K2NiF4-type La<sub>2</sub>NiO<sub>4</sub>
functional: HSE06
largest spin moment on one atom: 1.651 μB
measured: La2NiO4 (P42/ncm): ordered moment 1.7 μB (for Ni, roughly)

PdFe2Te4 (C2/m), spins parallel
functional: r²SCAN
largest spin moment on one atom: 2.784 μB